* Na₄MnN₂S in P4/mmm: DFT-LDA electronic density of states near the Fermi level (within about 0.2 eV) 0.236 states/eV per atom
* Al₅PAs₄ in I4̄, -4.5% biaxial strain in the (001) plane: GFN1-xTB (tight binding) total energy per atom referenced to zero strain 26.52 meV/atom, average of the two in-plane principal stresses (tension taken as positive) -4.696 GPa
* ReSTe in P6₃mc: DFT-LDA bulk modulus B 70 GPa
* Sn₂GeSi in P4̄m2, -0.5% uniaxial strain along [110]: DFT (PBE) volume per atom 28.9 Å^3/atom
* intermetallic MnFe₂ in C2/m, +1.2% uniaxial strain along [001]: MEAM (force field) total energy per atom referenced to zero strain 0.649 meV/atom, axial stress under uniaxial loading (tensile positive) 1.424 GPa
* SnSeTe, 2D form: HSE06 hybrid DFT calculated minimum direct band gap 1.076 eV
* barium tin zirconium oxide Ba₂SnZrO₆ in P4/mmm: DFT (PBE) (remark: doubtful) hole conductivity effective mass (directional harmonic mean) 1.343 m_0
* Ge₃SiO₈ in P2, -0.5% biaxial strain in the (001) plane: DFT (PBE) total energy per atom referenced to zero strain 0.732 meV/atom, average of the two in-plane principal stresses (tension taken as positive) -2.205 GPa
* Pt in Fm-3m: DFT (PBE) C44 76.12 GPa, ν (Hill average) 0.384, longitudinal sound velocity vl (polycrystalline) 4.029 km s⁻¹, polycrystalline transverse sound velocity 1.749 km s⁻¹, Debye temperature ΘD from the average sound velocity 235.2 K [experiment: C44 76.5 GPa (fcc), Poisson's ratio 0.38 (fcc, commercial purity), longitudinal speed of sound 4080 m/s, or 4.08 km/s (fcc, 293 K), transverse speed of sound 1.67 km/s (298 K), Debye temperature 225 K (fcc, 298 K)]
* Sn₃GeS₄ in Cm: rev-vdW-DF2 formation enthalpy -0.39 eV per atom
* Al₆N₅P in Cm: DFT (PBE) a-axis lattice constant 11.98 Å, lattice constant b 3.240 Å, cell parameter along the c axis 7.689 Å, mass density 3.023 g cm⁻³, mean nearest-neighbour (NN) spacing 1.941 Å, β angle of the conventional unit cell 104.7 deg
* layered LiNbO₂, +0.5% biaxial strain in the (0001) plane: GW (G₀W₀@PBE) (remark: doubtful: the step to a band edge, which was taken from another method's bands, may not hold here) calculated bandgap energy 2.36 eV
* rock-salt SrSe in Fm-3m: PBE+D3 static dielectric constant 11.5 [experiment: static permittivity 8.5]
* Sc₂GeHfO₇ in Cm: revTPSS calculated minimum direct band gap 4.640 eV
* GeTe in P6₃/mmc: CHGNet 0.3.0 (machine-learned potential) energy difference ΔE vs. the rock salt (B1) structure 25.30 meV/atom
* SiGe in R3̄m, -1% uniaxial strain along [11-20]: Tersoff (force field) (remark: without LO-TO splitting) top zone-centre optical mode 504 cm-1 [experiment: Si0.5Ge0.5 (diamond-type random alloy, Fd-3m): highest zone-centre phonon 490 cm⁻¹ (film, 300 K, Raman scattering)]